| formula | symmetry | system | measured | functional | remark | result |
|---|---|---|---|---|---|---|
| Cu₃Ca₂NaSb₃ | Pmmn, no. 59 | - | - | DFT-r2SCAN | - | net magnetic moment 0.0 μB per atom |
| ordered K₀.₅Na₀.₅SnI₃ | R3, no. 146 | - | - | DFT-HSE06 | - | theoretical band gap 1.9 eV |
| AuRbBr₃ | C2/m, no. 12 | - | - | r²SCAN, of the electrons alone, at long wavelengths | - | birefringence 1.885; refractive index 3.143 |
| NbNaTeS | P6₃mc, no. 186 | - | - | DFT-HSE06 | - | theoretical least direct gap 1.46 eV |
| AuHS | C2/m | - | - | r²SCAN+D4 | - | static dielectric constant 6 |
| CrB-type niobium monoboride | - | - | - | DFT-PBEsol | - | phonon-limited resistivity at 300 K along the best direction 7.74 μΩ cm; ratio of the highest to the lowest resistivity by direction 1.51; phonon-limited resistivity at 77 K by Ziman's formula 0.56 μΩ cm; rise of the phonon-limited resistivity with temperature at 300 K 0.46 % per K; Drude lifetime of the electrons at 300 K 22.9 fs; plasma energy in PBEsol 4.89 eV |
| Ra₃B₂Se₆ | R3̄c, no. 167 | - | - | DFT-HSE06 | - | theoretical band gap 3.3 eV |
| TiMgLi₆N₄ | I4̄, no. 82 | temperature: 300 | - | Boltzmann equation in PET-MAD, on a structure that the potential relaxed and DFT didn't | - | mean lattice thermal conductivity at 300 K by the Boltzmann equation in a learned potential 6.62 W/(m K); lattice thermal conductivity in its best direction at 300 K by the Boltzmann equation in a learned potential 8.01 W/(m K); lattice thermal conductivity in its worst direction at 300 K by the Boltzmann equation in a learned potential 3.85 W/(m K); ratio of the best direction's lattice thermal conductivity to the worst's at 300 K by the Boltzmann equation in a learned potential 2.08; mean lattice thermal conductivity with one isotope of each element at 300 K by the Boltzmann equation in a learned potential 6.69 W/(m K); mean width of the phonons, as a share of their frequency, at 300 K by the Boltzmann equation in a learned potential 4.1 % |
| LiKTe | P4/nmm, no. 129 | - | - | r²SCAN+rVV10 | - | theoretical band gap 3.1 eV |
| Cu₃LiS | P4/nmm, no. 129 | - | - | DFT-PBEsol | - | net magnetic moment 0.0 μB per atom |
| ReMo₂Hf₃Ge₃ | Amm2, no. 38 | - | - | r²SCAN with the coupling to phonons | - | Sommerfeld coefficient γ in r2SCAN 42.32 mJ/(mol K²) |
| sulvanite-type Cu3VTe4 | P-43m | - | - | DFT-r2SCAN | - | electronic permittivity 10.11; lowest optical vibration at Γ 64 cm⁻¹; highest vibration at Γ, with the longitudinal shift 294 cm⁻¹ |
| diniobium pentoxide | P2/m, no. 10 | - | - | DFT-r2SCAN | - | net magnetic moment 0.0 μB per atom |
| 2H-plumbous iodide | - | - | band gap 2.32 eV (hexagonal, 298 K) | DFT-HSE06 | - | theoretical band gap 2.9 eV |
| potassium calcium trifluoride | I4/mcm, no. 140 | temperature: 300 | - | PET-OMAD, anharmonic (SCPH), at 300 K (on a structure that the potential relaxed and DFT didn't) | - | volume at 300 K by SCPH in a learned potential 16.93 Å³ per atom |
| NaI₂O₄F₃ | C2/m, no. 12 | - | - | DFT-r2SCAN | without LO-TO splitting | highest zone-center phonon frequency 858 cm⁻¹ |
| BeAu₃Sr | P4mm, no. 99 | - | - | linear response in PBEsol | - | electron-phonon coupling λ 0.55 |
| PbTiO3 | R3m | gap: HSE06, wavelength: 589, thickness: 500 | PbTiO3 (tetragonal, P4mm): refractive index 2.75 (at 589 nm) | an independent-particle absorption spectrum (r²SCAN+rVV10, shifted to HSE06's gap) | - | theoretical height of the onset of absorption above the band gap 0.34 eV; spread of the onset of absorption between polarisations 0.20 eV; absorption coefficient at 589 nm 0.00 per μm; limiting solar efficiency of a film 500 nm thick 0.8 %; refractive index at 589 nm 2.61; birefringence at 589 nm 0.121 |
| RbInMo2O8 | P-3 | - | - | r²SCAN+rVV10 | - | net magnetic moment 0.0 μB per atom |
| Ti6PdI | Pm-3 | - | - | DFT-PBE | - | volume 17 Å³ per atom |
| Re2B3 | P63/mmc | - | - | DFT-r2SCAN | - | density 13.90 g/cm³; energy above competing phases 14 meV/atom; cohesive energy 7.14 eV/atom; states at Fermi level 0.31 per eV per atom |
| Bi₂FeZr₆ | P6̄2m, no. 189 | - | - | DFT-r2SCAN | - | formation energy -0.3 eV per atom |
| ScHfI6 | R-3 | - | - | r²SCAN+rVV10 | - | formation energy -1.2 eV per atom |
| LiCa2Ta3O10 | I-4m2 | - | - | DFT-HSE06 | - | formation energy -3.0 eV per atom |
| NaNO3 | Cc | - | NaNO3 (R-3c): volume 12.48 Å³/atom (293 K, diffraction) | DFT-PBEsol | - | volume 13 Å³ per atom |
| Bi₂AuLa | P4/nmm, no. 129 | - | - | DFT-r2SCAN | - | density 11.09 g/cm³; states at Fermi level 0.33 per eV per atom |
| MoBr2F2 | Cmmm | - | - | DFT-r2SCAN | - | width of the clear window above the lowest plasmon 1.49 eV; width of the hyperbolic range of photon energy 0.60 eV; chroma C* 8; lightness L* 46; redness a* -1; yellowness b* -8 |
| Ni₂ZrP₂ | I4/mmm, no. 139 | - | - | DFT-r2SCAN | - | density 6.97 g/cm³; energy above competing phases 101 meV/atom; cohesive energy 5.26 eV/atom; states at Fermi level 0.30 per eV per atom |
| Pb₂Cs₂O₃ | Cmcm, no. 63 | - | - | r²SCAN+rVV10 | - | density 6.58 g/cm³; energy above competing phases 6 meV/atom; cohesive energy 3.76 eV/atom |
| AsOBr | C2 | - | - | an optimally tuned hybrid (PBE-based, with a spin-orbit correction) | - | theoretical excess of the least direct gap over the band gap, by the optimally tuned hybrid 0.00 eV |
| Ga₄In₅Cs₃ | I4̄m2, no. 119 | - | - | r²SCAN with independent particles and r²SCAN's gap, at long wavelengths | - | long-wave birefringence by independent particles 0.493; long-wave refractive index by independent particles 5.15 |
| Y5PdTe4 | Cmcm | - | - | DFT-r2SCAN | - | net magnetic moment 0.0 μB per atom |